First-principles data

Task: estimate the DFT (PBEsol) result for LuNiIn2 (space group Cmcm, orthorhombic).
Answer: calculated energy gap 0.00 eV

Q: What does DFT (PBEsol) give for Ta4CrRh (space group P2/m, monoclinic)?
A: The calculated energy gap is 0.00 eV.

Q: What does hybrid DFT (HSE06) give for the (110) surface of KHfO3 (space group C2/c) (7.7 Å film)?
A: The calculated energy gap is 4.35 eV.

In experiments on bulk BaMgBiF (LaOAgS-type (1111) tetragonal, P4/nmm), the band gap is 0.9 eV (powder, diffuse reflectance).
Q: What does PBEsol+D3 give for the (100) surface of BaMgBiF (space group P4/nmm) (9.3 Å film)?
A: The calculated energy gap is 1.02 eV.

Task: estimate the hybrid DFT (HSE06) result for Cs2BiF6 (111) (space group Fm-3m, cubic) (10.7 Å film).
Answer: calculated energy gap 0.00 eV

Q: What does DFT (r2SCAN) give for Hg2ZnSTe2 (100) (space group I-4m2, tetragonal) (4.3 Å film)?
A: The calculated energy gap is 1.22 eV.

Q: What does r²SCAN+rVV10 give for ordered PbSn2S1.5Se1.5 (110) (space group P2/m, monoclinic) (3.6 Å film)?
A: The calculated energy gap is 0.73 eV.

Q: What does SG4 give for NiAu5In4 (110) (space group C2/m, monoclinic) (11.8 Å film)?
A: The calculated energy gap is 0.00 eV.

Q: What does hybrid DFT (HSE06) give for VCoGe (100) (space group Pnma, orthorhombic) (11.9 Å film)?
A: The calculated energy gap is 0.00 eV.

Task: estimate the HSEsol result for Sr2Pd2In3 (001) (space group C2/m, monoclinic) (20.9 Å film).
Answer: calculated energy gap 0.00 eV

Task: estimate the hybrid DFT (HSE06) result for LiMgCdScTe4 (space group C2, monoclinic).
Answer: calculated energy gap 2.74 eV

Task: estimate the hybrid DFT (HSE06) result for WFePt2 (110) (space group P4/mmm, tetragonal) (7.7 Å film).
Answer: calculated energy gap 0.00 eV

Q: What does PBEsol+SOC give for Mn5Co (10-10) (space group P-62m, hexagonal) (3.7 Å film) (remark: doubtful)?
A: The calculated energy gap is 0.00 eV.

Q: What does MS2 give for ordered Ba0.5Sr0.5TlI3 (space group R3, rhombohedral)?
A: The calculated energy gap is 3.71 eV.

Q: What does HSE03 give for Sc5PSe4 (100) (space group I4/m, tetragonal) (4.3 Å film)?
A: The calculated energy gap is 0.00 eV.

Task: estimate the PBEsol+D3(BJ) result for Ga2BN2P (100) (space group Imm2, orthorhombic) (4.8 Å film).
Answer: calculated energy gap 0.60 eV

Task: estimate the DFT (r2SCAN) result for a thin (0001)-oriented layer of NbRu3 (about 9 Å thick, with Pt for the outermost Ru).
Answer: calculated energy gap 0.00 eV

Q: What does AM05 give for YLuAu6 (space group Pmm2, orthorhombic)?
A: The calculated energy gap is 0.00 eV.

Q: What does OFR2 give for VMo4GeSi2 (space group I4/mcm, tetragonal)?
A: The calculated energy gap is 0.00 eV.

Task: estimate the DFT-LDA result for Pb4SnSTe4 (010) (space group Cm, monoclinic) (6.9 Å film).
Answer: calculated energy gap 0.30 eV

Task: estimate the hybrid DFT (HSE06) result for Zn2Si (space group Fm-3m).
Answer: calculated energy gap 0.00 eV

Task: estimate the HISS result for CdSn4Se5 (100) (space group I4/m, tetragonal) (9.3 Å film).
Answer: calculated energy gap 1.17 eV

Task: estimate the hybrid DFT (HSE06) result for CsHgInCl6 (11-20) (space group P312, trigonal) (13.5 Å film).
Answer: calculated energy gap 4.33 eV

Q: What does DFT (r2SCAN) give for the (10-10) surface of Sr2Zn6Ga3 (space group P-62m) (20.0 Å film)?
A: The calculated energy gap is 0.00 eV.

In experiments on bulk AgGaTe2 (chalcopyrite, I-42d), the band gap is 1.32 eV (300 K).
Q: What does HISS give for the (010) surface of AgGaTe2 (space group P21/c) (8.2 Å film)?
A: The calculated energy gap is 2.24 eV.

Task: estimate the HSE12s result for Ti3Mo2 (space group R-3m, rhombohedral).
Answer: calculated energy gap 0.00 eV

Task: estimate the hybrid DFT (HSE06) result for the (010) surface of LuH2O2Cl (space group P21/m) (3.5 Å film).
Answer: calculated energy gap 5.97 eV

When bulk Al2O3 (phase not stated) is measured, the band gap is 8.85 eV (perpendicular orientation).
Q: What does DFT (r2SCAN) give for alumina (110) (space group C2/c, monoclinic) (9.3 Å film)?
A: The calculated energy gap is 4.45 eV.

Task: estimate the DFT (r2SCAN) result for tantalum arsenide (space group Cmcm, orthorhombic).
Answer: calculated energy gap 0.00 eV

Task: estimate the mBEEF result for CsCrSe2 (space group R3m).
Answer: calculated energy gap 1.42 eV

Q: What does DFT (PBEsol) give for a (001) film of ZrNb2Mo2 (about 9 Å thick (on the ordered crystal's own axes))?
A: The calculated energy gap is 0.00 eV.

Q: What does HSE03 give for TaTiSi (space group P4/mbm, tetragonal)?
A: The calculated energy gap is 0.00 eV.